Simulation summary

AgInSe2 (silver indium selenide) (R-3m), uniaxial strain ∥ [1-100]: +0.75%; HSEsol; V/N: 21.9 Å^3/atom; vs observed: unstrained AgInSe2 (I-42d): volume = 27.00 Å³/atom (diffraction)
ordered Ba0.5Sr0.5Te (R3m); MACE-MPA-0 (machine-learned potential); V/N: 41.4 Å^3/atom
C1 Hf2 Mo2 N3 (P4/mmm); r2SCAN-L; V/N: 11.0 Å^3/atom
Al1 As2 B1 Ga1 In1 Sb2 (Pm); HSE06 hybrid DFT; V/N: 24.3 Å^3/atom
CaI2 (calcium iodide) (P-62m); AM05; V/N: 34.0 Å^3/atom
Ge1 Pd1 Zr1 (P-62m); AM05; V/N: 16.8 Å^3/atom
Be1 Ge2 Mg1 P4 (I-4); DFT (PBEsol); V/N: 19.5 Å^3/atom
Mo2PtNi (Pmmm); r2SCAN meta-GGA; V/N: 14.2 Å^3/atom
ordered Rb1.5K0.5Te (P-4m2); WC; V/N: 48.8 Å^3/atom
Al2 Co1 Cu1 (Imm2); HSE06 hybrid DFT; V/N: 12.2 Å^3/atom
Sc2PtPd (P4/mmm); DFT-LDA; V/N: 16.8 Å^3/atom
Mo (Im-3m); DFT-LDA; V/N: 15.1 Å^3/atom; vs observed: volume = 15.57 Å³/atom (diffraction)
hexagonal GaTe (P63/mmc); r2SCAN+D3(BJ); V/N: 30.5 Å^3/atom; vs observed: GaTe (C2/m): volume = 29.94 Å³/atom (diffraction)
BiF3 (bismuth trifluoride) (Cmcm); DFT-LDA; V/N: 13.0 Å^3/atom; vs observed: BiF3 (Fm-3m): volume = 12.09 Å³/atom (295 K, diffraction)
MgSnN2 (magnesium tin nitride) (I41/amd); SG4; V/N: 11.1 Å^3/atom
As2Te3 (arsenic telluride) (C2/m); DFT-LDA; V/N: 26.7 Å^3/atom